Calculated properties

Calculations on tetragonal SrAgSF (P4/nmm) with HSE yield an average volume per atom of 19.0 A^3/atom. With r²SCAN, we obtain for rhombohedral Li6UPd12 (R-3) an average volume per atom of 14.9 A^3/atom. With r2SCAN+U, we obtain for monoclinic V12O29 (C2/m) an average volume per atom of 12.2 A^3/atom. With r²SCAN, we obtain for C15 LuAl2 an average volume per atom of 19.0 A^3/atom. Calculations on CaFe2O4-type BaHo2O4 with r²SCAN yield an average volume per atom of 15.3 A^3/atom. Calculations on cubic Zn4OTe3 (P-43m) with r²SCAN yield an average volume per atom of 23.4 A^3/atom. With r²SCAN, we obtain for triclinic Ga3AlO6 (P-1) an average volume per atom of 10.2 A^3/atom. Calculations on trigonal Sc2TaC2 (P-3m1) with r²SCAN yield an average volume per atom of 14.4 A^3/atom. With r²SCAN, we obtain for Ge3N4 (P31c) an average volume per atom of 12.4 A^3/atom. With r²SCAN, we obtain for tetragonal MnFe2Ga3 (P4/mmm) an average volume per atom of 13.2 A^3/atom. With r2SCAN+rVV10, we obtain for tetragonal Li2InAlSe4 (I-4) an average volume per atom of 24.4 A^3/atom. Calculations on trigonal Fe2Co3Ge (P-3m1) with r²SCAN yield an average volume per atom of 11.6 A^3/atom. With r²SCAN, we obtain for PdBi (P63/mmc) an average volume per atom of 22.6 A^3/atom. As measured, it has a volume of 22.04 Å³/atom (diffraction). With r²SCAN, we obtain for TbCoB (P4/nmm) an average volume per atom of 15.8 A^3/atom. With HSE06+D3, we obtain for rhombohedral Cd4ZnTe5 (R3m) an average volume per atom of 32.3 A^3/atom. Calculations on Ca2Pd2Ag (Immm) with r²SCAN yield an average volume per atom of 21.8 A^3/atom. Calculations on Ga2SiO5 (Pnnm) with HSE yield an average volume per atom of 11.7 A^3/atom. With r²SCAN, we obtain for NiAs-type AuSn an average volume per atom of 23.0 A^3/atom. When it is measured, the volume is 22.35 Å³/atom (diffraction). With r²SCAN, we obtain for trigonal Sc9Ga3O2 (P-3m1) an average volume per atom of 17.8 A^3/atom. With r²SCAN, we obtain for V6C2N (P-31m) an average volume per atom of 10.6 A^3/atom. With r²SCAN, we obtain for orthorhombic Ba6PtCu (Amm2) an average volume per atom of 46.9 A^3/atom. With r2SCAN+U, we obtain for monoclinic MgMnGe2O6 (C2/c) an average volume per atom of 11.4 A^3/atom. Calculations on Ca12MgAg5 (Immm) with r²SCAN yield an average volume per atom of 32.1 A^3/atom. With r2SCAN+rVV10, we obtain for monoclinic MgB2O4 (C2/c) an average volume per atom of 7.7 A^3/atom.